Simulation summary

With optB88-vdW, we obtain for Cu₂SrO₂ (space group I4₁/amd) a computed band-gap energy of 1.91 eV. Experiment gives it a band gap of 3.34 eV (polycrystal, spectroscopic ellipsometry).

With r2SCAN+D4, we obtain for tetragonal zircon BiVO4 (space group I41/amd) a ΔHf of -2.16 eV/atom.